DFT results

According to r2SCAN+rVV10, harmonic, sodium niobium oxide (NaNbO₂) [P6₃/mmc, hexagonal] (element: Nb) has a lowest Γ-point optical phonon frequency (r2SCAN, negative if imaginary) of 82 cm⁻¹, a highest optical phonon frequency at the Gamma point calculated with r2SCAN without LO/TO splitting of 702 cm⁻¹, a softest cell-doubling zone-boundary phonon in r2SCAN (imaginary frequencies given as negative) of 54 cm⁻¹, a frequency of the most unstable phonon mode from r2SCAN (negative, or 0 if all modes are stable) of 0 cm⁻¹, a highest phonon frequency calculated with r2SCAN of 710 cm⁻¹ and a mean phonon wavenumber at the r²SCAN level of 370 cm⁻¹.
At the a Pourbaix diagram (r2SCAN+rVV10, with tabulated energies of ions and oxides) level, Bi₂Th₃O₇Se₂ [R3̄m, rhombohedral] shows a worst-case fractional loss of atoms except O and H by dissolution or volatilisation at pH 7 for potentials from −0.7 to 0.7 V of 29 %, a volume of O-bearing solid corrosion products normalised to the parent volume where the parent is least stable in the −0.7 to 0.7 V window at pH 7 of 0.5 and a maximum Pourbaix decomposition energy at pH 7 from −0.7 to 0.7 V of 0.36 eV/atom.
According to r2SCAN+U, LiMgVF7 [Imma] (remark: the magnetic order is undecided) has a net magnetic moment μ of 0.10 Bohr magnetons per atom.
According to r2SCAN+rVV10, ordered CsI₀.₈Br₀.₂ [P4/m, tetragonal] has a crystal density of 4.61 g/cm³, an E_hull (compound itself excluded from the hull) of 6 meV atom⁻¹ and a cohesive energy of the solid of 2.97 eV/atom.
According to G0W0@r2SCAN, before the exciton, CaF₂·6H₂O [R3̄, rhombohedral] has a computed G₀W₀ quasiparticle gap (excitonic effects neglected) of 10.02 eV.
At the r2SCAN+rVV10 level, potassium thallium iodide (K₂Tl₃I₅) [C2/m, monoclinic] shows a mean atomic volume of 46.8 Å³/atom.
At the DFT (r2SCAN) level, rubidium iridium telluride (Rb₃Ir₄Te₈) [R3̄m, rhombohedral] shows a mean atomic volume of 31.2 Å³/atom.
At the rev-vdW-DF2 level, GeAs4Te7 [P-1] shows a crystal density of 6.03 g/cm³, an E_hull (compound itself excluded from the hull) of 43 meV atom⁻¹ and a density of states at the Fermi level of 0.13 per eV per atom.
At the DFT (r2SCAN) level, Ca₃IrPd₂In₃ intermetallic [P6̄2m, hexagonal] (treated as non-magnetic) shows a crystal density of 7.21 g/cm³, a cohesive energy of the solid of 3.89 eV/atom and a density of states at the Fermi level of 0.40 per eV per atom.
According to DFT (PBE), Lu₃NiOs₅ intermetallic [R3̄m, rhombohedral] has a net magnetic moment μ of 0.00 Bohr magnetons per atom.
At the DFT (PBE) level, potassium iron chloride (KFeCl₃) [Pnma, orthorhombic] shows a mean atomic volume of 24.7 Å³/atom. As measured, it has a volume of 23.71 Å³/atom (diffraction).
At the hybrid DFT (HSE06) level, lithium manganese copper phosphide (LiMn₂CuP₂) [P4̄m2, tetragonal] shows a net magnetic moment μ of 0.00 Bohr magnetons per atom.
At the an optimally tuned hybrid (PBE-based) level, calcium magnesium iron hydride (Ca₄Mg₄Fe₃H₂₂) [P4̄3m, cubic] shows a computed band gap indirectness (E_dir − E_g) from the optimally tuned hybrid of 0.00 eV, a tuned short-range exact-exchange mixing parameter of 7.5 % and a spread of the Wannier function used for tuning of 1.67 Å².
At the DFT (r2SCAN) level, zirconium gold antimonide (Zr₅AuSb₃) [P6₃/mcm, hexagonal] shows a net magnetic moment μ of 0.00 Bohr magnetons per atom.
At the r2SCAN+rVV10 level, Mg3Mn2ZnP4 [P3m1] shows a max. atomic moment of 3.80 μ_B, a saturation magnetization of 0.00 T and an energy of the lowest non-ferromagnetic order relative to the ferromagnetic state of -411.1 meV per magnetic atom.
At the DFT (PBE) level, CH₃B₃O₃ [I2₁2₁2₁, orthorhombic] shows a mean atomic volume of 20.2 Å³/atom.